First-principles data

With r2SCAN, we obtain for CuO3Pt2 (space group Ama2) a formation energy per atom of -0.59 eV atom⁻¹.
With PET-MAD, on structures that it relaxed and DFT didn't, we obtain for a (1 1 0)-oriented LaNiSi2 surface (space group Cmcm) (remark: on (110), C next to La, H to La and Si) an E_ads(dissociated CH4, adjacent fragments, MLIP//MLIP) of -0.14 eV.
Calculations on Al7Pd16Sc6 (space group Fm-3m) with r2SCAN yield a cell volume per atom of 16.2 Å³ per atom.
In the lab, Zn4B6O13 (I-43m) shows a band gap of 5.82 eV (powder, absorption spectroscopy). Calculations on Zn4B6O13 (space group I-43m) with HSE06 yield a calculated direct band gap of 5.63 eV, a calculated density of 4.26 g/cm^3 and a ΔE vs. competing phases of -31 meV/atom.
Calculations on Co3GeSi5 (space group P3m1) with r2SCAN yield a net spin moment of 0.00 μB per atom.
With r2SCAN+U, we obtain for O8V3Zn2 (space group R-3m) a net spin moment of 0.00 μB per atom.
Calculations on AgHg2 (space group P63/mmc) with r2SCAN+rVV10 yield a formation energy per atom of 0.04 eV atom⁻¹.
Calculations on CsGaSe2 (space group C2/c) with a fit to the RPA's screening (on r2SCAN's bands) yield an inverse screening radius of 1.14 Å⁻¹.
Calculations on O4PdSr3 (space group Pmmm) with HSE06 yield a calculated direct band gap of 2.60 eV and a calculated E_g (with SOC) of 1.97 eV.
Calculations on a (01-13)-oriented As16Ga15In surface (space group P3m1) with r2SCAN yield a γ_surf of 0.76 J m-2.
With r2SCAN, we obtain for NiPtTi2 (space group Pmmn) a cell volume per atom of 14.4 Å³ per atom.
Calculations on CuMg14BS16 (space group I-42m) with r2SCANh yield a calculated density of 2.24 g/cm^3 and a ΔE vs. competing phases of 81 meV/atom.